Calculated properties

Calculations on InGaPAs (P3m1) (-3% uniaxial strain along [0001], other dimensions held) with HSE06@PBE yield a theoretical band gap of 0.87 eV. Calculations on cubic LAO (Pm3̄m) (+3% uniaxial strain along [110], other dimensions held) with PBE0@PBE yield a theoretical band gap of 5.60 eV. When unstrained LaAlO3 (perovskite) is measured, the band gap is 5.6 eV (d-state bandgap). With r2SCAN meta-GGA, we obtain for ordered In₀.₅Ga₀.₂₅Al₀.₂₅Sb (Pmm2) (+3% uniaxial strain along [010]) a theoretical band gap of 0.30 eV. With revTPSS, we obtain for Y2CuO4 (I4/mmm) a theoretical band gap of 0.00 eV. Calculations on ordered Ge₂.₅Si₀.₅N₄ (F4̄3m) (-2% biaxial strain in the (001) plane) with DFT (PBEsol) yield a theoretical band gap of 1.65 eV. With DFT (PBE), we obtain for Hg2Ag4Cl5Br (P3m1) (on the lattice of Au2Ag4Cl5Br) a theoretical band gap of 0.25 eV. Calculations on ordered In₂S₂.₅Se₀.₅ (C2) (+2.4% biaxial strain in the (010) plane) with DFT (PBE) (remark: doubtful: the gap is so narrow that the bands may be crossed or inverted) yield a theoretical band gap of 0.12 eV. With DFT (PBEsol), we obtain for Li₄Mn₃NiO₈ (R3̄m) (remark: not the ground state) a theoretical band gap of 0.00 eV. Calculations on ruthenium(IV) oxide (P4₂/mnm) with vdW-DF2 yield a theoretical band gap of 0.00 eV. Experiment gives RuO2 (P42/mnm) a band gap of 0 eV (a metal, no gap). Calculations on Si₃C₂ (Cm) with DFT (PBE) yield a theoretical band gap of 0.00 eV. With r2SCAN meta-GGA, we obtain for carbon (Fd3̄m) (-1.5% uniaxial strain along [110]) a theoretical band gap of 4.24 eV. In experiments on unstrained C (diamond, Fd-3m), the band gap is 5.47 eV (300 K). Calculations on ordered AlP₀.₂₅As₀.₅Sb₀.₂₅ (P3m1) with HSE06 hybrid DFT yield a theoretical band gap of 1.13 eV. Calculations on triiron silicide (Pm3̄m) with LDA (VWN) yield a theoretical band gap of 0.00 eV. In the lab, Fe3Si (Fm-3m) shows a band gap of 0 eV (metallic, no gap). With RPBE, we obtain for Cu₃Se₂Te (P3m1) (+1% biaxial strain in the (0001) plane) a theoretical band gap of 0.00 eV. Calculations on tantalum diarsenide (C2/m) with HSE06 hybrid DFT yield a theoretical band gap of 0.00 eV. Calculations on ordered Hf₀.₅Zr₀.₅WS₄ (C2/m) with r2SCAN+rVV10 yield a theoretical band gap of 0.00 eV. With GW (G0W0 from PBE), we obtain for ScCu₂GaO₄ (P3̄m1) a theoretical band gap of 1.99 eV. With DFT (PBEsol), we obtain for ordered ZnS₀.₅Se₀.₅ (P3m1) (-4.5% biaxial strain in the (0001) plane, other dimensions held) a theoretical band gap of 1.54 eV. With DFT-LDA, we obtain for SbF3 (Fm-3m) a theoretical band gap of 3.60 eV. Experiment gives SbF3 (Ama2) an optical gap of 4.3 eV (UV-vis-NIR absorption edge). Calculations on SrCePdO4 (I4mm) (on the lattice of SrCeNiO4) with DFT (PBE) yield a theoretical band gap of 0.00 eV. With GW (G0W0 from PBE), we obtain for cubic strontium stannate (Pm3̄m) (-2% uniaxial strain along [111]) a theoretical band gap of 2.45 eV. Measurements on unstrained SrSnO3 (Pnma) find a band gap of 4.16 eV. Calculations on PdAs2 (Pa-3) with HSE03 yield a theoretical band gap of 0.00 eV. With DFT (PBEsol), we obtain for ordered Ga₀.₂₅Al₀.₇₅N (Pm) (+2.25% biaxial strain in the (001) plane) a theoretical band gap of 3.14 eV. In the lab, Ga0.25Al0.75N (alloy, wurtzite, P63mc) shows a band gap of 5.25 eV (film, 300 K, deep-UV photoluminescence). Calculations on CsRbFCl (P4mm) (+0.5% uniaxial strain along [110]) with PBE+D3(BJ) yield a theoretical band gap of 4.78 eV. With DFT (PBE), we obtain for Fe2CoPt5Ni2 (P4mm) (-0.5% biaxial strain in the (100) plane) a theoretical band gap of 0.00 eV. Calculations on fresnoite (Ba₂TiSi₂O₈) with DFT-LDA yield a theoretical band gap of 3.99 eV. With HSE06@PBE, we obtain for silver niobium oxide (R3c) a theoretical band gap of 3.80 eV. In the lab, AgNbO3 (phase not stated) shows a band gap of 2.86 eV. With vdW-DF-cx, we obtain for SnZnSe2 (P4mm) (on the lattice of SnZnS2) a theoretical band gap of 0.00 eV. With rev-vdW-DF2, we obtain for ZnSn3O4 (P4mm) a theoretical band gap of 1.22 eV. With r2SCANh, we obtain for scheelite lanthanum niobate (at 3 GPa) (remark: doubtful: the step to a band edge, which was taken from another method's bands, may not hold here) a theoretical band gap of 5.50 eV. When LaNbO4 (monoclinic fergusonite, C2/c) at ambient pressure is measured, the band gap is 4.35 eV (powder, UV-vis diffuse reflectance). Calculations on R8 silicon (R3̄) with PBEsol0 yield a theoretical band gap of 0.65 eV. Experiment gives Si (diamond structure, Fd-3m) a band gap of 1.12 eV. Calculations on ordered Hf₀.₅Zr₀.₅NbN₂ (Pmm2) (-1% biaxial strain in the (001) plane) with DFT (PBEsol) yield a theoretical band gap of 0.00 eV.